When a (010)-oriented surface of BaNi$_{2}$As$_{2}$ (#12) (film 8.4 angstroms in thickness) is calculated with DFT (PBEsol), the work function Φ is 3.9 eV.

We ran DFT (PBE) on a (110)-oriented surface of ordered Ta$_{0.25}$Nb$_{0.75}$ (#225) (film 4.7 angstroms in thickness) and found that its mean nearest-neighbour distance is 2.705 angstrom, its film thickness t from the outermost nuclear positions is 2.190 angstrom and its shortest interatomic distance is 2.705 angstrom.

We ran MACE-MPA-0 (machine-learned potential) on AlIn$_{2}$NP$_{2}$ (#6) and found that its longitudinal sound velocity v$_{l}$ (polycrystalline) is 5.122 km s⁻¹, its speed of sound (shear waves, polycrystal) is 2.602 km s⁻¹ and its Debye temperature (elastic) is 319.9 K.

We ran DFT (PBEsol) on Cs$_{2}$GeCS (#187) and found that its lattice parameter a is 3.572 angstrom, its c lattice constant is 11.93 angstrom, its calculated density is 4.821 g/cm³, its mean nearest-neighbour distance is 2.682 angstrom and its shortest interatomic distance is 2.062 angstrom.

We ran r2SCAN meta-GGA on a (11-20)-oriented surface of Ge$_{2}$SiC (#156) (film 5.2 angstroms in thickness) and found that its E$_{vac}$ − E$_{VBM}$ is 4.9 eV.

When a (11-20)-oriented surface of BeZnO$_{2}$ (#156) (film 5.9 angstroms in thickness) is calculated with DFT (PBE), the calculated band gap E$_{g}$ is 2.6 eV.

When the (001) surface of MnWO4 (P2/c) (10.0 Å film) is calculated with PBE+U, the maximum spin magnetic moment on a single atom is 4.486 Bohr magnetons.

When Li$_{3}$PS$_{2}$Se$_{2}$ (#5) is calculated with HSE06@PBE, the calculated widest gap in the density of states around E$_{F}$ is 3.360 eV and the calculated energy gap between occupied and unoccupied states is 3.360 eV.

We ran r2SCAN meta-GGA on neutral antimony on the tellurium site (Sb$_\text{Te}$) (site 3 of 9) in a sheet of Bi$_{2}$Sb$_{4}$Te$_{9}$ (30-atom supercell) (remark: doubtful) and found that its total spin magnetic moment of the cell is 0.929 Bohr magnetons and its maximum spin magnetic moment on a single atom is 0.115 Bohr magnetons.

When a (110)-oriented surface of WGeSi (#107) (film 11.6 angstroms in thickness) is calculated with DFT-LDA, the work function Φ is 4.6 eV.

We ran DFT (PBEsol) on a (010)-oriented surface of Ca$_{2}$In (#62) (film 8.0 angstroms in thickness) and found that its work function Φ is 3.3 eV.

We ran DFT (PBEsol) on a (001)-oriented surface of tungsten digermanide (#139) (film 4.1 angstroms in thickness) and found that its surface energy γ is 1.7 J/m^2.

We ran rev-vdW-DF2 on a 2D form of ferrous chloride (#166) (thickness of 2 layers) and found that its energy of cleavage is 0.2 J/m^2.

We ran DFT-LDA on a gallium-for-silicon substitution (Ga$_\text{Si}$) in La$_{2}$Si$_{3}$O$_{9}$ (#176) (on 1 of 6 sublattice sites) (remark: doubtful) and found that its total spin magnetic moment of the cell is 0.389 Bohr magnetons and its maximum spin magnetic moment on a single atom is 0.064 Bohr magnetons.

We ran MACE-MPA-0 (machine-learned potential) on Ag$_{3}$Au$_{5}$Zn$_{8}$ (#221) and found that its atomic volume is 16 Å³/atom.

We ran MACE-MPA-0 (machine-learned potential) on a tin-for-aluminum substitution (Sn$_\text{Al}$) in La$_{3}$AlC (#221) (on 1 of 8 sublattice sites) and found that its substitution energy is -1.5 eV.

When PbSnO$_{2}$ (#74) is calculated with PBE0@PBE, the calculated band gap E$_{g}$ is 1.8 eV.

When Sc$_{2}$InGaO$_{6}$ (#146) is calculated with HSE06 hybrid DFT, the calculated widest gap in the density of states around E$_{F}$ is 4.610 eV and the calculated energy gap between occupied and unoccupied states is 4.610 eV.

When Na4SeS (P4/mmm) is calculated with revPBE, the calculated band gap E$_{g}$ is 2.3 eV.

We ran r²SCAN+D4 on a (100)-oriented surface of magnesium oxide (#136) (film 8.3 angstroms in thickness) and found that its E$_{vac}$ − E$_{VBM}$ is 5.8 eV. In the lab, MgO (rock-salt, Fm-3m) shows an ionisation energy of 6.7 eV ((100) face).

When a lanthanum-for-strontium substitution (La$_\text{Sr}$) in SrPd$_{2}$As$_{2}$ (#139) (on 1 of 5 sublattice sites) is calculated with DFT (PBE) (remark: doubtful: it includes the strain energy of another functional's geometry), the substitution energy is -0.7 eV.

We ran DFT (PBE) on a (0001)-oriented surface of layered hexagonal aluminum nitride (film 10.4 angstroms in thickness) and found that its mean nearest-neighbour distance is 1.915 angstrom, its film thickness t from the outermost nuclear positions is 8.472 angstrom and its shortest interatomic distance is 1.914 angstrom.

We ran r2SCAN meta-GGA on a (010)-oriented surface of ordered Hf$_{0.5}$Zr$_{0.5}$Si (#26) (film 15.7 angstroms in thickness) and found that its average DOS within approximately ±0.2 eV of the Fermi level is 0.528 states/eV per atom.

We ran DFT-LDA on a 2D form of TiSSe (#164) (thickness of 3 layers) (remark: doubtful: the reference from which the result counts may be unsound) and found that its CBM depth below vacuum is 6.0 eV.

We ran DFT (PBEsol) on the (010) surface of PtPdSi (C2/m) (3.9 Å film) and found that its surface energy γ is 1.6 J/m^2.

We ran PBE+D3(BJ) on rhombohedral bismuth(III) selenide and found that its atomic volume is 28 Å³/atom. In the lab, it shows a volume of 28.38 Å³/atom (diffraction).

When potassium hydrogen difluoride (#140) is calculated with HSE06 hybrid DFT, the calculated band gap E$_{g}$ is 9.8 eV.

We ran DFT (PBE) on a neutral beryllium monovacancy (V$_\text{Be}$) (8-fold site) in Be$_{5}$Hf (#191) (54-atom supercell) and found that its average outward displacement of the defect's nearest neighbors is 0.011 angstrom and its maximum host-atom displacement is 0.058 angstrom.

We ran DFT (PBE) on In$_{3}$P$_{2}$As (#119) and found that its lattice parameter a is 4.270 angstrom and its c lattice constant is 18.08 angstrom.

We ran PET-OMat-S (machine-learned potential) on a (0001)-oriented surface of α-cobalt (#194) (film 11.9 angstroms in thickness) and found that its surface energy γ is 2.1 J/m^2. As measured, Co (β (HCP), P63/mmc) has a mean surface energy of 2.1 J/m².

When an antimony-for-phosphorus substitution (Sb$_\text{P}$) in molybdenum phosphide (#187) (doped at 1 in 18, biaxially strained by +2% in the (0001) plane) is calculated with DFT (PBE), the lattice parameter a is 3.308 angstrom, the c lattice constant is 3.188 angstrom, the average distance from the impurity site to the 6 nearest atoms is 2.627 angstrom and the change in average atomic volume is 1.043 %.

We ran DFT-LDA on LiFeVO$_{4}$ (#63) and found that its maximum spin magnetic moment on a single atom is 3.485 Bohr magnetons.